Computed values

| Compound | Symmetry | System | measured | Functional | Result |
|---|---|---|---|---|---|
| OPoSr2 | P4/nmm | - | - | DFT (r2SCAN) | electron effective mass m* 0.34 mₑ |
| CaGa | Pnma | - | - | r2SCAN+D4 | DOS near EF (about ±0.2 eV) 0.569 states/eV per atom |
| InPd | P6/mmm | - | InPd (Pm-3m): formation enthalpy = -122.8 kJ/mol, or -0.6364 eV/atom (powder, 320 K, liquid-tin solution calorimetry) | MACE-MPA-0 (machine-learned potential) | ΔHf -0.5 eV atom⁻¹ |
| C12H10P2Te2 | P1 | under an applied pressure of 4 GPa | - | HSE06+D3(BJ) | calculated lowest direct band-gap energy E_dir 1.187 eV |